DFT results

With r²SCAN, we obtain for cubic Cs2 F6 Na1 Ru1 (Fm-3m) a formation energy of -2.7 eV/atom.
With r²SCAN, we obtain for Ti4Nb13 (I4/m) a formation energy of 0.0 eV/atom.
With r2SCAN+rVV10, we obtain for monoclinic Cl4 Cr2 O2 Zn1 (Cm) a ρ_calc of 3.30 g/cm³, a decomposition energy (negative if stable) of 30 meV/atom and a cohesive energy of the solid of 4.07 eV/atom.
Calculations on orthorhombic As1 Rh1 Zr1 (Pnma) with r²SCAN yield a formation energy of -1.2 eV/atom.
With GGA-PBE, we obtain for orthorhombic WP a mean atomic volume of 15 Å³ per atom. Experimentally, it has a volume of 14.39 Å³/atom (diffraction).
With r²SCAN, we obtain for cubic Au4 Bi1 Ce1 (F-43m) a formation energy of -0.5 eV/atom.
With r2SCANh, we obtain for tetragonal Al1 Li1 Te2 (I-42d) a mean atomic volume of 30 Å³ per atom.
With r²SCAN, we obtain for MnPd3N (Pm-3m) (remark: the magnetic order is undecided) a magnetization M of 0.0 μB/atom.
Calculations on tetragonal Cu2 Fe1 Hf1 S4 (P-4m2) with r²SCAN yield a mean atomic volume of 19 Å³ per atom.
With r²SCAN, we obtain for Li2Ir6B (Fm-3m) a magnetization M of 0.0 μB/atom.
With r2SCAN+U+rVV10, we obtain for monoclinic Co2 F1 Fe1 O3 (C2/m) a magnetization M of 0.7 μB/atom.
Calculations on orthorhombic La1 Ni1 Si2 (Cmcm) with r²SCAN yield a mean atomic volume of 18 Å³ per atom.
With r²SCAN, we obtain for orthorhombic I3 K1 Sn1 (Pnma) an ε_∞ (r2SCAN) of 5.79.
Calculations on orthorhombic Mo1 N2 Ta1 (Pmmn) with r²SCAN yield a formation energy of -0.9 eV/atom.
With DD-RSH-CAM with spin-orbit coupling, we obtain for rock-salt CsF (Fm-3m) a theoretical smallest vertical gap relative to the band gap E_g, both from DD-RSH-CAM of 0.24 eV.
With r2SCAN+rVV10, we obtain for hexagonal Ag1 Cl2 Na1 (P6_3mc) a ρ_calc of 3.94 g/cm³, a decomposition energy (negative if stable) of 23 meV/atom and a cohesive energy of the solid of 3.12 eV/atom.